We ran DFT (LDA) on triclinic Cd6TeS5 (P1) and found that its density of electronic states g(E) within roughly 0.4 eV on either side of the Fermi level is 0.052 states/eV per atom.

When rhombohedral PtCoF6 (R-3) (+1.6% biaxial strain in the (10-10) plane) is calculated with SevenNet-l3i5 (machine-learned potential) (remark: without LO-TO splitting), the top zone-centre optical mode is 568 cm^-1.

We ran GLLB-SC on rhombohedral AlF3 and found that its calculated VBM–CBM gap is 13.71 eV. Experiment gives AlF3 (R-3c) a band gap of 11.0 eV (approximate value).

When monoclinic AlCdCuS3 (Cm) is calculated with PET-MAD-S 1.6 (machine-learned potential) (remark: without LO-TO splitting), the top zone-centre optical mode is 456 cm^-1.

We ran DFT-r2SCAN on tetragonal Ca2STe (P4/mmm) and found that its V/N is 28.2 Å^3/atom.

We ran DFT-r2SCAN on defect chalcopyrite CdIn2Te4 (I-4) (at 3 GPa) and found that its calculated lowest direct bandgap is 1.393 eV. As measured, CdIn2Te4 (I-4) at ambient pressure has a smallest direct gap of 1.25 eV.

When geversite (PtSb2) is calculated with DFT-PBEsol, the V/N is 22.5 Å^3/atom. Experiment gives it a volume of 22.28 Å³/atom (diffraction).

We ran DFT-HSE06 on ScTiGe (P4/nmm) and found that its density of electronic states g(E) within roughly 0.4 eV on either side of the Fermi level is 0.542 states/eV per atom and its highest phonon frequency at q = 0 for the cell used in the calculation is 323.2 cm^-1.

When trigonal PdBaSbO6 (P312) is calculated with DFT-r2SCAN (remark: without LO-TO splitting), the top zone-centre optical mode is 643 cm^-1.

We ran DFT (LDA) on tetragonal Rh2LaB2C (I4/mmm) and found that its density of electronic states g(E) within roughly 0.2 eV on either side of the Fermi level is 0.383 states/eV per atom.

When CuTa2Sb3 (P-4m2) (on the lattice of CuZr2Sb3) is calculated with DFT-r2SCAN, the mean NN distance is 2.906 Å and the average nearest-neighbor distance at the 9-coordinate Ta site is 2.987 Å.

When orthorhombic Sn2GeSi (Pmm2) (+0.75% biaxial strain in the (001) plane) is calculated with r2SCAN-L, the calculated VBM–CBM gap is 0.00 eV.

We ran SCAN on cubic SnP (remark: doubtful) and found that its density of electronic states g(E) within roughly 0.4 eV on either side of the Fermi level is 0.329 states/eV per atom.

When cubic PtZrGe (F-43m) is calculated with HSEsol, the calculated VBM–CBM gap is 1.58 eV.

We ran CHGNet 0.3.0 (machine-learned potential) on monoclinic Ga4PSb3 (Cm) (-2.4% biaxial strain in the (001) plane) and found that its softest optical mode frequency at q = 0 (negative if unstable) is 29.23 cm^-1.

When trigonal Ni2YMgSi2 (P-3m1) is calculated with DFT-HSE06 (remark: doubtful: it includes the strain energy of another functional's geometry), the formation energy from the elements is -0.67 eV per atom.

We ran PET-OMat-S (machine-learned potential) on ZrTa2Mo6 (P-31m) and found that its bulk modulus K is 209 GPa.

When orthorhombic PbLi2GeSe2S2 (Fmm2) is calculated with DFT-HSE06, the V/N is 22.3 Å^3/atom.

We ran DFT-r2SCAN on rhombohedral Li2SiTeO6 (R3) and found that its softest optical mode frequency at q = 0 (negative if unstable) is 217.8 cm^-1, its average ε_∞ is 3.200, its n_∞ (orientational average) is 1.789 and its Δn (n_e − n_o) is -0.184.

We ran MACE-MPA-0 (machine-learned potential) on triclinic Sn2K2Se5O (P1) and found that its formation energy from the elements is -0.76 eV per atom.

We ran r2SCAN+D3(BJ) on trigonal HgB2C8As8 (P-3m1) and found that its softest optical mode frequency at q = 0 (negative if unstable) is -31.61 cm^-1.

We ran HSE03+SOC on BaRhZn2 (R-3m) and found that its density of electronic states g(E) within roughly 0.2 eV on either side of the Fermi level is 0.408 states/eV per atom.

We ran DFT-HSE06 on triclinic In2Ag2SeSTe2 (P1) and found that its mass density is 5.594 g/cc, its mean NN distance is 2.607 Å, its lattice parameter a is 6.267 Å, its b-axis lattice constant is 6.304 Å, its lattice parameter c is 7.464 Å and its S–neighbour distance averaged over the 4 closest atoms is 2.540 Å.

We ran DFT-PBEsol on trigonal Ga3P2As (P3m1) (-0.75% biaxial strain in the (0001) plane) and found that its strain energy is 1.522 meV per atom and its mean in-plane normal stress in the tension-positive convention is -1.425 GPa.